How well do first-principles methods describe zinc-blende GaSb (F-43m)?

Lattice thermal conductivity at 300 K: calculated: GGA-PBEsol 32.01 W/(m K); PET-OMAD-S (machine-learned potential) 28.18 W/(m K); Boltzmann equation in the hybrid HSE06 39.5 W/(m K); r2SCAN+rVV10 38 W/(m K); Boltzmann equation in the hybrid HSE06, by the Boltzmann equation in HSE06 39.16 W/(m K); PET-OMAD-S+D3(BJ) (machine-learned potential) 27.87 W/(m K); PET-OMat-S+D3(BJ) (machine-learned potential) 26.36 W/(m K); PET-OMat-S (machine-learned potential) 24.62 W/(m K); Boltzmann equation in r2SCAN 37.89 W/(m K); r²SCAN 38.06 W/(m K); Boltzmann equation in r2SCAN+rVV10 37.86 W/(m K) | experiment: 0.33 W/(cm K), or 33 W/(m K) (thermal conductivity, zincblende); 0.35 W/(cm K), or 35 W/(m K) (thermal conductivity, zincblende, 300 K); 40 W/(m K) (thermal conductivity, 300 K)
Electronic dielectric constant: calculated: HSE06+D3 13.2; r2SCAN+rVV10 shifted to the HSE06 gap 13.7; HSE06, on the structure from r2SCAN+rVV10 13.71; r2SCAN+rVV10 with independent particles and G0W0's gap, on the r2SCAN+rVV10 structure 13.5; r2SCAN+rVV10 with independent particles and HSE06's gap, on the r2SCAN+rVV10 structure 13.7; r2SCAN+rVV10 and r2SCAN 15.17; r2SCAN+rVV10 with independent particles and r2SCAN+rVV10's gap, on the r2SCAN+rVV10 structure 15.4; r2SCAN+D3 15.1; HSEsol 13.8; r²SCAN 15.6; r2SCAN, on the r2SCAN+rVV10 structure 15.2; HSE 13.7; r2SCAN, on the r2SCAN+D4 structure 15.2; r2SCAN and r2SCAN+rVV10 15.2 | experiment: 14.4 (cubic); 14.44 (zincblende, 4 K, infrared reflectivity); 13.69 (square of refractive index, optical refractive index); 14 (zincblende)
LO phonon: calculated: r2SCAN+rVV10 235 cm⁻¹; HSEsol 241 cm⁻¹; HSE06+D3 247 cm⁻¹; r2SCAN+D4 235 cm⁻¹; r2SCAN+D3 236 cm⁻¹; HSE 235 cm⁻¹; r²SCAN 232 cm⁻¹ | experiment: 240 cm⁻¹ (300 K)